{"formula": "YRu3B2", "sg": "P6/mmm, No. 191", "xc": "r²SCAN+rVV10", "cell volume per atom [Å^3/atom]": 13.0, "measured": "volume 13.13 Å³/atom (diffraction)"}
{"formula": "B4C (tetraboron carbide)", "sg": "Cm, No. 8", "case": "Zn interstitial", "xc": "the study of a defect in DD-RSH-CAM (with r²SCAN's lattice and size correction)", "defect acceptor level above the VBM (DD-RSH-CAM) [eV]": 3.54}
{"formula": "Cu2SiTe3", "sg": "Cc, No. 9", "case": "(110) surface plane", "xc": "DFT-r2SCAN", "surface energy γ [J/m^2]": 0.38}
{"formula": "Bi24V2O41", "sg": "P222", "case": "Sn on V's site", "xc": "r²SCAN, against HSE06's band edges", "donor level below the CBM [eV]": 2.13, "E_A − E_V [eV]": 0.67, "depth of the defect's deepest level from the nearer band edge [eV]": 0.67, "peak emission energy E_em of the defect [eV]": 1.39, "defect capture barrier E_b (classical) [eV]": 0.58}
{"formula": "KSnAs", "sg": "P6_3mc, No. 186", "xc": "HSE06+D3", "cell volume per atom [Å^3/atom]": 29.6, "measured": "volume 31.13 Å³/atom (diffraction)"}
{"formula": "Zr4CuAl", "sg": "I422, No. 97", "case": "(101) surface plane", "xc": "DFT-r2SCAN", "surface energy γ [J/m^2]": 1.82}
{"formula": "Hf2Mn3Ir", "sg": "R-3m", "xc": "DFT-r2SCAN", "remark": "the magnetic order is undecided", "maximum local moment m_max [Bohr magnetons]": 3.09, "volume magnetization μ_0M [T]": 0.00, "absolute DOS spin polarization at E_F [%]": 0.00, "lowest energy among non-FM spin configurations, referenced to FM [meV per magnetic atom]": -54}
{"formula": "Al8C3N4", "sg": "R-3m, No. 166", "xc": "DFT-r2SCAN", "E_form [eV atom⁻¹]": -0.86}
{"formula": "SrCd3O4", "sg": "C2/m, No. 12", "xc": "DFT-HSE06", "calculated energy band gap [eV]": 1.82}
{"formula": "Lu8AgGe3O20", "sg": "P1, No. 1", "xc": "DFT-HSE06", "calculated energy band gap [eV]": 2.03}
{"formula": "Sc5HfN4", "sg": "C2/m, No. 12", "case": "(401) surface plane", "xc": "DFT-r2SCAN", "surface energy γ [J/m^2]": 1.81}
{"formula": "SrBiO3", "sg": "P2_1/c, No. 14", "case": "Co interstitial", "xc": "DFT-r2SCAN", "E_b of one added Co atom [eV]": -1.07, "ΔV on adding one Co atom [Å³]": 30.7, "Δμ_tot of the cell upon incorporation of a single Co atom [Bohr magnetons]": 3}